Benchmark for PuRu3C (Pm-3m)

Lattice constant a: lab: 4.136 Å (polycrystal, X-ray diffraction) | calculated: DFT (PBEsol) 4.107 Å